{"compound": "Cu", "system": "-1% uniaxial strain parallel to [001]", "method": "DFT (r2SCAN)", "density of states within about 0.2 eV of the Fermi level [states/eV per atom]": 0.285, "mean Fermi velocity [10⁵ m/s]": 11.41, "Drude plasma energy (mean over directions) [eV]": 9.280, "Drude plasma energy (in the basal plane) [eV]": 9.281, "Drude plasma energy (along c) [eV]": 9.278, "resistivity times mean free path, ρλ (mean over directions) [10⁻¹⁶ Ω m²]": 6.550, "measured": "unstrained Cu (Fm-3m): plasma energy 8.8 eV (Drude fit to optical data)"}
{"compound": "Ru₄VZr₃", "space_group": "Im3̄m, no. 229", "method": "DFT-PBEsol", "energy of formation [eV/atom]": -0.45}
{"compound": "Zn₄MgTe₃Se₂", "space_group": "P1, no. 1", "method": "hybrid DFT (HSE06)", "calculated band gap [eV]": 2.34}
{"compound": "InCuSr₂O₃S", "space_group": "P4/nmm, no. 129", "method": "MACE-MPA-0 (machine-learned potential)", "remark": "without LO-TO splitting", "top optical phonon [cm-1]": 606}
{"compound": "BaRh6Si4", "space_group": "P-6m2", "method": "hybrid DFT (HSE06)", "calculated band gap [eV]": 0.00}
{"compound": "TiCuAl", "space_group": "Immm", "method": "vdW-DF-cx", "density of states within about 0.2 eV of the Fermi level [states/eV per atom]": 0.967}
{"compound": "InGa5N6", "space_group": "P31m", "method": "DFT (r2SCAN)", "volume [Å³/atom]": 12.0}
{"compound": "InLaF₆", "space_group": "Fm3̄m, no. 225", "system": "+2% biaxial (001) strain at constant perpendicular cell length", "method": "hybrid DFT (HSE06)", "calculated band gap [eV]": 8.00}
{"compound": "AgMgF₄", "space_group": "P2₁/c, no. 14", "method": "DFT-PBEsol", "energy of formation [eV/atom]": -2.27}
{"compound": "RhNaCs₂Cl₆", "space_group": "P3̄m1, no. 164", "method": "DFT-PBEsol", "remark": "doubtful", "mean electron mass [m_e]": 1.66}
{"compound": "wurtzite BP", "system": "-0.8% uniaxial strain parallel to [0001]", "method": "DFT (LDA)", "calculated band gap [eV]": 0.80, "measured": "unstrained BP (zinc blende, F-43m): band gap 1.97 eV (single crystal, 298 K, indirect, electroluminescence)"}
{"compound": "ZrSe", "space_group": "P6₃/mmc, no. 194", "method": "DFT-PBEsol", "density of states within about 0.4 eV of the Fermi level [states/eV per atom]": 0.377, "Drude plasma energy (mean over directions) [eV]": 3.314, "Drude plasma energy (in the basal plane) [eV]": 3.272, "Drude plasma energy (along c) [eV]": 3.397, "resistivity times mean free path, ρλ (mean over directions) [10⁻¹⁶ Ω m²]": 23.95, "resistivity times mean free path, ρλ (in the basal plane) [10⁻¹⁶ Ω m²]": 24.76}